Calculations on BaCr2As2 (I4/mmm) with RPBE yield a calculated band-gap energy of 0.00 eV. In experiments on BaCr2As2 (I4/mmm), the band gap is 0 eV (a metal, no gap). Calculations on RbLiNb2O6 (R32) with DFT (PBEsol) yield a calculated band-gap energy of 1.56 eV. With r2SCAN meta-GGA, we obtain for Sr2PbTi3O9 (P4/mmm) ((001) in-plane biaxial strain of +1%) a calculated band-gap energy of 2.25 eV. With DFT (PBE), we obtain for BaCaTi2O6 (P4mm) ((001) in-plane biaxial strain of -3%) a calculated band-gap energy of 1.59 eV. With HSE06 hybrid DFT, we obtain for FeOCl (P2/c) a calculated band-gap energy of 2.76 eV. When FeOCl (Pmmn) is measured, the band gap is 1.9 eV. With DFT (PBEsol), we obtain for Nb3AsP2 (Cm) ((010) biaxial strain, ε∥ = +2%, ε⊥ = 0) a calculated band-gap energy of 0.00 eV. With SCAN, we obtain for InSrH3 (Pm-3m) a calculated band-gap energy of 0.00 eV. With HSE06 hybrid DFT, we obtain for wurtzite CdO a calculated band-gap energy of 0.72 eV. Experimentally, CdO (Fm-3m) has a band gap of 0.84 eV (100 K, thermoreflectance). Calculations on MgSiN2 (P3m1) with GW (G₀W₀@PBE) yield a calculated band-gap energy of 2.81 eV. In the lab, MgSiN2 (Pna21) shows a band gap of 5.6 eV (X-ray emission and absorption). With r2SCAN meta-GGA, we obtain for OsGe (P213) (keeping the OsSi lattice) a calculated band-gap energy of 0.46 eV. With HSE06 hybrid DFT, we obtain for GeSiS4 (I-4) a calculated band-gap energy of 3.35 eV. Calculations on TaVN2 (P-6) (under 3 GPa pressure) with r2SCAN meta-GGA yield a calculated band-gap energy of 0.00 eV. Calculations on zinc-blende SiGe (under 1 GPa pressure) with GW (G₀W₀@PBEsol) yield a calculated band-gap energy of 0.96 eV. As measured, Si0.5Ge0.5 (alloy, amorphous) has an optical gap of 1.43 eV (film, hydrogenated a-Si,Ge:H, about 50 at.% Ge, magnetron sputtered, Tauc plot). With DFT (PBE), we obtain for SiO2 (C2) ((001) in-plane biaxial strain of -0.75%) a calculated band-gap energy of 5.68 eV. Experiment gives unstrained SiO2 (α-quartz, P3121) a band gap of 8.9 eV. With rSCAN, we obtain for GaAlO3 (Cm) a calculated band-gap energy of 3.87 eV. In the lab, GaAlO3 (alloy, R-3c) shows a band gap of 6.45 eV (film, XPS energy-loss onset). Calculations on AgMn2InTe4 (I-42m) with DFT (PBE) yield a calculated band-gap energy of 0.94 eV. Calculations on RbAsF6 (R-3) with DFT (PBE) yield a calculated band-gap energy of 5.80 eV. Calculations on SrSnNbTiO6 (F-43m) (+1.5% biaxial strain in the (001) plane) with r2SCAN meta-GGA yield a calculated band-gap energy of 0.00 eV. Calculations on HfGe2TiO8 (C2/m) with AM05 yield a calculated band-gap energy of 1.44 eV. Calculations on BaCaTiNbO6 (P4mm) (under 5 GPa pressure) with AM05 yield a calculated band-gap energy of 0.00 eV. Calculations on antifluorite Li2S with DFT (PBE) yield a calculated band-gap energy of 3.37 eV. Calculations on MgZnO2 (R3m) ((0001) in-plane biaxial strain of -2.4%) with RPBE yield a calculated band-gap energy of 1.69 eV. In experiments on MgZnO2 (alloy, P63mc), the band gap is 4.5 eV (film). With PBE+D3(BJ), we obtain for Ga2InBi3 (P-3m1) a calculated band-gap energy of 0.00 eV. Calculations on Ga3Sc2Sb5 (Imm2) with r2SCAN meta-GGA yield a calculated band-gap energy of 0.70 eV. Calculations on cubic SrZrO3 with PBE0@PBE yield a calculated band-gap energy of 5.88 eV. Calculations on LaLuTi2O6 (I-42m) with DFT-LDA yield a calculated band-gap energy of 0.00 eV. Calculations on CsCl-type MnPd ((001) in-plane biaxial strain of +0.5%) with DFT (PBEsol) yield a calculated band-gap energy of 0.00 eV. Experiment gives unstrained MnPd (P4/mmm) a band gap of 0 eV (metallic, no gap). Calculations on SiGe7 (Amm2) with DFT (PBEsol) (remark: doubtful: the gap is so narrow that the bands may be crossed or inverted) yield a calculated band-gap energy of 0.13 eV. Calculations on rutile SnO2 (P42/mnm) (-1.5% biaxial strain in the (001) plane) with RPBE yield a calculated band-gap energy of 0.62 eV. When SnO2 (P42/mnm) is measured, the band gap is 3.7 eV (n-type). Calculations on Sc2Pt3Si2 (Pbam) ((010) in-plane biaxial strain of +0.75%) with PW91 yield a calculated band-gap energy of 0.00 eV. With HSE06 hybrid DFT, we obtain for Zn2SnSiO6 (R3) a calculated band-gap energy of 4.29 eV. With rVV10, we obtain for Ba3Al2In2 (Immm) a calculated band-gap energy of 0.00 eV.